Computed values

Formula  Symmetry  Case  Functional  Remark  Result  experiment
hexagonal La2O3  -  (0001) surface, 18.1 Å slab  r2SCAN  -  calculated Eg^dir 4.447 eV  La2O3 (C-form, Ia-3): optical gap 5.6 eV (film, onset of strong absorption, UV absorption edge)
zinc-blende CdSe  F-43m  (110) surface, 4.4 Å slab  PET-OMat-S+D3(BJ) (machine-learned potential)  -  surface energy σ 0.4 J/m²  -
IrGe  Pnma  (010) surface, 7.1 Å slab  WC  -  near-Fermi-level density of states (DOS, window half-width ≈ 0.2 eV) 0.514 states/eV per atom  -
Si6Ge5Sn  P3m1  neutral Si vacancy (site 2 of 6), 36 atoms/cell  PBEsol  doubtful  net spin magnetization integrated over the cell 0.210 μB; maximum local spin moment 0.072 μB  -
ordered GaSe0.5S0.5  -  atomically thin sheet  PBE  doubtful  valence band maximum below the vacuum level 5.9 eV  -
ordered ZnSe0.25Te0.75  Amm2  Ga-for-Zn substitution (next to 1 Se and 3 Te), with 12.5% gallium  PBE+D3(BJ)  -  calculated widest band gap in the vicinity of the Fermi level 0.253 eV; calculated energy separation between the highest filled and lowest empty states 0.000 eV  -
BaFe2Se3  Cmcm  neutral Ba vacancy, 24-atom cell  LDA  -  maximum atomic displacement in the host lattice 0.114 Å  -
LaRu2Cd2B  P4/mmm  Ir substituting for Ru, 1 in 8  PBE  -  near-Fermi-level density of states (DOS, window half-width ≈ 0.4 eV) 0.609 states/eV per atom  -
ordered AlAs0.5P0.5  P-4m2  -  MS2  -  mixing energy relative to AlP and AlAs in the F-43m structure 8.116 meV atom⁻¹  -
FeMnV2  P4/mmm  Cr-for-Fe substitution, with 12.5% chromium  PBE  -  lattice constant a 2.875 Å; lattice parameter c 5.733 Å; average distance from the impurity site to the 8 nearest atoms 2.486 Å; ΔV/V (per-atom volumes) 0.020 %  -
zinc-blende Si0.5Ge0.5  -  (110) surface, 5.9-Å-thick slab passivated with hydrogen  optB88-vdW  -  calculated Eg 1.7 eV  Si0.5Ge0.5 (alloy, amorphous): optical gap 1.43 eV (film, hydrogenated a-Si,Ge:H, about 50 at.% Ge, magnetron sputtered, Tauc plot)
C15 Zn2Hf  Fd-3m  W-for-Hf substitution, 1 of 8 replaced  LDA  doubtful: it includes the strain energy of another functional's geometry  substitution energy E_sub 0.8 eV  -
Ni2TiBaSb2  R3m  -  PBEsol  -  calculated Eg 0.0 eV  -
Ru2Pt  Immm  neutral Pt-on-Ru antisite, 27-atom cell, Pt-rich  r2SCAN  -  formation enthalpy -0.1 eV  -
NiNbSi  P4_2/mmc  -  AM05  doubtful: it includes the strain energy of another functional's geometry  formation energy per atom -0.1 eV atom⁻¹  -
Mn3Na2O7  P-1  -  PBEsol  -  formation energy per atom -1.8 eV atom⁻¹  -
InP  -  (10-10)-oriented slab, ~10 Å thick, outermost P replaced by N  PBE  doubtful  near-Fermi-level density of states (DOS, window half-width ≈ 0.2 eV) 0.660 states/eV per atom  -
Al2Cu3  C2/m  (001) surface, 8.5 Å slab  PBE  -  near-Fermi-level density of states (DOS, window half-width ≈ 0.2 eV) 0.343 states/eV per atom  -
BN  Fmm2  atomically thin sheet, 3L  LDA  -  valence band maximum below the vacuum level 6.0 eV  -
Pb3SiC2  -  neutral Si vacancy in a sheet, 24 atoms/cell  PBE  doubtful  workfunction 4.5 eV  -
Al2In2N3P  Pmm2  Ge-for-N substitution (site 1 of 3), with 16.7% germanium  r2SCAN+D3(BJ)  -  near-Fermi-level density of states (DOS, window half-width ≈ 0.4 eV) 0.255 states/eV per atom  -
TiZr2C3  Immm  -  PBE  -  mean atomic volume 12 Å^3/atom  -
PdCo6  C2/m  (100) surface, 11.7 Å slab  PW91  -  near-Fermi-level density of states (DOS, window half-width ≈ 0.2 eV) 1.153 states/eV per atom; spin polarisation in the vicinity of the Fermi level -77.00 %; maximum local spin moment 2.028 μB  -
Tl4SeS3  Fmm2  -  optB86b-vdW  -  orientationally averaged effective hole mass (harmonic average) 0.542 m_0  -
ordered Sn1.5Ge1.5N4  P-6  -  PBE  -  shear modulus (VRH average) 51.89 GPa; VRH Young's modulus 132.8 GPa; elastic constant C11 162.4 GPa; elastic constant C12 80.43 GPa  -
cubic TaNaO3  Pm-3m  -  LDA  -  mean atomic volume 12 Å^3/atom  volume 12.15 Å³/atom (diffraction)
Lu2O3  P-3m1  (0001) surface, 11.3 Å film  r2SCAN  -  valence band maximum below the vacuum level 7.0 eV  -
PdLi2H4  I4/mmm  (101) surface, 7.4 Å slab  SCAN  -  valence band maximum below the vacuum level 5.8 eV  -
Ca6PBiCl6  P4/mmm  neutral Cl vacancy (site 2 of 3), 28-atom supercell, elemental reference states  PET-OMat-S (machine-learned potential)  -  formation enthalpy 4.3 eV  -
ordered Mo0.5W0.5Se2  -  atomically thin sheet  PBEsol  -  valence band maximum below the vacuum level 5.2 eV  -
W2Nb3C2N3  P3m1  B-for-C substitution (site 1 of 2), with 25% boron  revPBE  -  near-Fermi-level density of states (DOS, window half-width ≈ 0.4 eV) 0.254 states/eV per atom  -
Cd3Sc  -  (0001)-oriented slab, film thickness ~10 Å  PBEsol  doubtful  near-Fermi-level density of states (DOS, window half-width ≈ 0.2 eV) 0.662 states/eV per atom  -